DFT results

formula & space group & case & method & remark & result & observed \\
\hline
α-PdBi2 & C2/m & C2/m before relaxation & PBE & - & density of states N(E) averaged over approximately EF ± 0.2 eV 0.358 states/eV per atom & - \\
wurtzite GaN & P63mc & - & r2SCAN+D4 & - & enthalpy of formation -0.72 eV/atom & formation enthalpy -37.7 kcal/mol (standard heat of formation extracted from N2 equilibrium pressure curve, equilibrium N2 pressure) \\
NiSi & Pmmn & at 12 GPa & r2SCAN & without LO-TO splitting & maximum zone-center phonon frequency (no LO-TO splitting) 454 1/cm & NiSi (Pnma): highest zone-centre phonon 398 cm⁻¹ (film, Raman scattering at room temperature) \\
MoW2Si6 & C222 & +3% biaxial (001) strain at constant perpendicular cell length & PBE & - & strain energy Es 33.60 meV/atom; average of the two in-plane principal stresses (tension taken as positive) 12.30 GPa & - \\